Simulation summary

Task: estimate the PBEsol result for ordered Ga0.5Al0.5P [P3m1, no. 156].
Answer: bulk modulus 86 GPa

Q: What does PBE give for InAlPAs [Pmm2] (at 1.5 GPa)?
A: The lowest optical phonon at the zone centre (negative if imaginary) is 77.13 cm⁻¹.

Q: What does PBEsol give for CoV2RuO6 (cobalt vanadium ruthenium oxide) [R3, no. 146] (+1% (0001) biaxial strain)?
A: The calculated band gap is 0.00 eV.

Task: estimate the PBE result for the Ti-Cd-Tl-Sn compound Ti12Cd2TlSn [P-6m2, no. 187].
Answer: density of states within about 0.4 eV of the Fermi level 1.232 states/eV per atom

Q: What does PBE give for ReW2O9 (rhenium tungsten oxide) [P-3m1, no. 164] (uniaxial strain ∥ [11-20]: -3%)?
A: The density of states within about 0.4 eV of the Fermi level is 0.140 states/eV per atom, the energy relative to the unstrained cell is 8.747 meV/atom and the uniaxial stress, positive in tension is -6.643 GPa.

Task: estimate the B3LYP result for Ba2SrTi3O9 [P4/mmm].
Answer: calculated band gap 3.58 eV

Task: estimate the MACE-MPA-0 (machine-learned potential) result for hafnium nitride [P63/mmc, no. 194] (uniaxial strain ∥ [0001]: +3.6%).
Answer: lowest optical phonon at the zone centre (negative if imaginary) 107.5 cm⁻¹

Q: What does PET-OMat-S (machine-learned potential) give for ordered W0.5Mo0.5Al5 [P312, no. 149]?
A: The volume is 15.4 Å³/atom.

Q: What does PBEsol give for ordered In0.5Sc0.5N [P3m1, no. 156] (pressure: 9 GPa) (remark: doubtful)?
A: The static permittivity is 24.6.

Q: What does SevenNet-l3i5 (machine-learned potential) give for Sr3HfZrO7 (strontium hafnium zirconium oxide) [I4mm, no. 107]?
A: The energy of formation is -3.19 eV/atom.

Q: What does WC give for K2VNbO6 (potassium vanadium niobium oxide) [Fm-3m, no. 225] (remark: doubtful)?
A: The mean electron mass is 0.37 m_e.

Q: What does PBEsol give for marcasite-type RuAs2 [Pnnm] (+2.4% biaxial strain in the (001) plane)?
A: The lowest optical phonon at the zone centre (negative if imaginary) is 124.1 cm⁻¹.

Task: estimate the LDA result for TaW2MoS8 (tantalum tungsten molybdenum sulfide) [Pmm2, no. 25] (uniaxial strain ∥ [100]: +2.4%).
Answer: calculated band gap 0.00 eV

Task: estimate the PBEsol result for alpha-cristobalite silica (-0.75% (001) biaxial strain) (remark: doubtful).
Answer: lowest optical phonon at the zone centre (negative if imaginary) 35.34 cm⁻¹

Q: What does HSE06@PBE give for ordered In0.4Ga0.2Al0.4Sb [Cm, no. 8]?
A: The calculated band gap is 0.91 eV.

Q: What does MACE-MPA-0 (machine-learned potential) give for the Mo-Pt compound Mo2Pt [R32, no. 155]?
A: The bulk modulus is 251 GPa.

Q: What does r2SCAN give for ordered Sn0.6Ge0.1Si0.3 [Cm, no. 8]?
A: The lattice constant a is 22.51 Å, the lattice constant b is 4.327 Å, the lattice constant c is 6.142 Å, the density is 5.006 g/cm³, the mean distance to the nearest neighbour is 2.569 Å and the β of the conventional cell is 105.5 °.

Q: What does PBE give for hcp scandium (pressure: 1.5 GPa)?
A: The volume is 24.0 Å³/atom.
In the lab, Sc (P63/mmc) at ambient pressure shows a volume of 24.97 Å³/atom (diffraction).

Task: estimate the LDA result for MnVS3 (manganese vanadium sulfide) [C2/m, no. 12].
Answer: net moment 0.00 μB/atom

Task: estimate the LDA result for Cd2ZnTe3 (cadmium zinc telluride) [I-4m2, no. 119].
Answer: volume 31.3 Å³/atom

Q: What does PBE give for ZnAl2PbO6 (zinc aluminum lead oxide) [P-6m2, no. 187] (using the ZnSc2PbO6 cell parameters)?
A: The mean distance to the nearest neighbour is 2.084 Å and the mean distance from the Al site to its 7 nearest neighbours is 2.277 Å.

Task: estimate the AM05 result for zinc-blende BP [F-43m] (+2.4% biaxial strain in the (001) plane).
Answer: calculated band gap 0.72 eV
In experiments on unstrained BP (F-43m), the band gap is 2.0 eV (298 K).

Q: What does PBE give for Sr2HfRuO6 [I4/m]?
A: The lattice constant a is 5.685 Å, the lattice constant c is 8.131 Å, the density is 6.960 g/cm³, the mean distance to the nearest neighbour is 2.138 Å, the shortest distance from O to its first shell of neighbours is 2.000 Å and the longest distance from O to its first shell of neighbours is 2.066 Å.

Task: estimate the HSE06@PBE result for germanium dioxide [Cc, no. 9] (+1.5% (001) biaxial strain).
Answer: calculated smallest direct gap 5.145 eV
In the lab, unstrained GeO2 (rutile, P42/mnm) shows a band gap of 4.68 eV (10 K, optical absorption).